Li5Al3B2Te10 (I-4) by B3LYP (remark: without LO-TO splitting) -> highest phonon wavenumber at q = 0 (without LO–TO splitting) 498 cm^-1
SmNi2As2 (I4/mmm) by r²SCAN+rVV10 -> ρ 8.63 g/cm³, decomposition energy ΔEd (compound minus competing phases) 25 meV atom⁻¹, N(EF) 0.34 per eV per atom
Co₃Ni₃CuSi₁₄ (R3, No. 146) by r²SCAN -> ρ 5.00 g/cm³, decomposition energy ΔEd (compound minus competing phases) 34 meV atom⁻¹, cohesive energy 4.97 eV atom⁻¹, N(EF) 0.12 per eV per atom
ScTiN₂ (Fd3̄m, No. 227) by r²SCAN -> reflectance difference between polarizations at 555 nm 0 points
CsIO3 (Pmn21) by DD-r²SCANH with spin-orbit coupling -> calculated bandgap energy 5.53 eV; vs experiment: CsIO3 (R3m): band gap 4.2 eV (powder)
CdGa₆As₄Se₄(110) surface (P4̄2m, No. 111) by r²SCAN+rVV10 (remark: may be polar) -> surface energy σ 0.77 J/m2
PtAsP (P2₁3, No. 198) by r²SCAN+rVV10 -> E_f -0.69 eV atom⁻¹
ZnBe2Te3 (I-4m2) by r²SCAN -> magnetic moment per atom 0.00 μB per atom
Li₃SmAt₆ (C2/m, No. 12) by r²SCAN+rVV10 (remark: 4f moments left out) -> magnetic moment per atom 0.00 μB per atom
LaAlN₂ (P2₁2₁2₁, No. 19) by r²SCAN -> magnetic moment per atom 0.00 μB per atom
LiBaAgSiTe₄ (I4̄, No. 82) by HSE06+D3 -> calculated minimum direct band gap 0.76 eV, ρ 5.57 g/cm³, decomposition energy ΔEd (compound minus competing phases) 12 meV atom⁻¹
HoNiZnSi₂ (P4/nmm, No. 129) by r²SCAN -> E_f -0.66 eV atom⁻¹